First-principles data

Crystal, Symmetry, System, observed, Functional, Remark, Result
RbICl₆, R3̄m, -, -, LAK, -, lowest photon energy hν with α ≥ 10 μm⁻¹ 2.291 eV; spectral reflectance at 589 nm 26.32 %; RI at 589 nm 3.105; Im(ñ) at 589 nm 0.076; RI at 193 nm 0.590; Im(ñ) at 193 nm 0.008
FeInF₆, R3̄m, -, -, DFT (PBEsol), not the ground state; doubtful, atomic volume 11.0 Å^3/atom
C7H8N4Te, P21, -2% biaxial strain in the (010) plane, -, rVV10, -, calculated bandgap energy 1.35 eV
oP10-iron tetraboride, -, -, volume 7.28 Å³/atom (diffraction), PET-OMat-S (machine-learned potential), -, atomic volume 7.2 Å^3/atom
In₅GaTe₈, I4̄, under an applied pressure of 1.5 GPa, -, DFT (PBEsol), -, atomic volume 28.8 Å^3/atom
C₂N₂Te, Cmce, -, -, rVV10, -, formation enthalpy 0.58 eV/atom
CoPdGeSi₃, R3m, lattice fixed to that of CoNiGeSi₃, -, HSE12+SOC, -, calculated bandgap energy 0.00 eV
SnO, Pmn21, -, "SnO (P4/nmm): band gap 0.7 eV (indirect, optical absorption)", HSEsol, -, calculated bandgap energy 2.00 eV